Calculated properties

Calculations on AlPt2Ti (P4/mmm) (-1% isotropic strain within the (001) plane) with r2SCAN meta-GGA yield a cell volume per atom of 14.7 Å³/atom.
Calculations on Zn5Hg2S5Se2 (R3m) with DFT (PBEsol) yield an electron effective mass of 0.09 m0.
With PET-MAD-S 1.6 (machine-learned potential), we obtain for BiLiSr (P-6m2) a c44 of 13.57 GPa, a ν_VRH of 0.218, a polycrystalline longitudinal sound velocity of 3.157 km/s, a shear sound speed (polycrystalline) of 1.895 km/s and a Debye temperature (elastic) of 200.2 K.
With r2SCAN+SOC, we obtain for Y4SnPTe2 (Imma) (C2/m order with 46% unlike pairs) (remark: doubtful: it includes the strain energy of another functional's geometry) a relative energy vs. the P2/m ordering with 46% heteroatomic pairs of 0.665 meV atom⁻¹.
Calculations on orthorhombic CsPbBr3 (Pnma) (-2.4% uniaxial strain along [010]) with MACE-MPA-0 (machine-learned potential) yield a cell volume per atom of 40.6 Å³/atom. Experimentally, unstrained CsPbBr3 (Pnma) has a volume of 39.83 Å³/atom (diffraction).
Calculations on MnDySb2 (P4/nmm) with HSE06 hybrid DFT yield a DOS within ~0.2 eV of E_F of 0.344 states/eV per atom, a spin polarization near the Fermi level of 11.51 % and a largest atomic spin magnetic moment of 5.135 μ_B.
Calculations on Rh3Mn2Ge (P6_3/mmc) with r2SCAN meta-GGA (remark: not the ground state) yield a total magnetic moment per atom of 1.48 μ_B/atom.
Calculations on RuLaSi2 (Cmcm) with HSE06 hybrid DFT yield a Debye temperature (elastic) of 433.3 K.
With r2SCAN meta-GGA, we obtain for W2S3 (P21/m) (-0.5% biaxial strain in the (001) plane) a DOS within ~0.2 eV of E_F of 0.336 states/eV per atom, a strain energy per atom of 0.728 meV atom⁻¹ and an average in-plane stress (σ_xx + σ_yy)/2 (tensile > 0) of -1.207 GPa.
Calculations on Ba2CaRuSe6 (I4/m) (-2.4% biaxial strain in the (001) plane) with HSE06 hybrid DFT yield a total magnetic moment per atom of 0.00 μ_B/atom.
With r2SCAN meta-GGA, we obtain for Pb5Ge4Si7 (Pm) (applied [010]–[001] shear of +5.4%) a calculated band gap of 0.00 eV.
Calculations on MgCdS2 (P4/mmm) with r2SCAN meta-GGA yield a cell volume per atom of 19.1 Å³/atom.
With MACE-MPA-0 (machine-learned potential), we obtain for Mg2FeH6 (Fm-3m) (+2.25% shear strain between [110] and [001]) a strain energy per atom of 0.720 meV atom⁻¹ and a shear stress τ of 1.423 GPa.
Calculations on In7NAs3Sb3 (R3m) with MACE-MPA-0 (machine-learned potential) yield a bulk modulus K of 47 GPa.
With DFT (PBEsol), we obtain for Ge5SSe3Te (R3m) (at 2 GPa) a cell volume per atom of 21.4 Å³/atom.
With rVV10, we obtain for SnPbS2 (Amm2) (using the PbSnSe2 cell parameters) a calculated smallest valence-to-conduction band gap at the same k-point of 0.993 eV.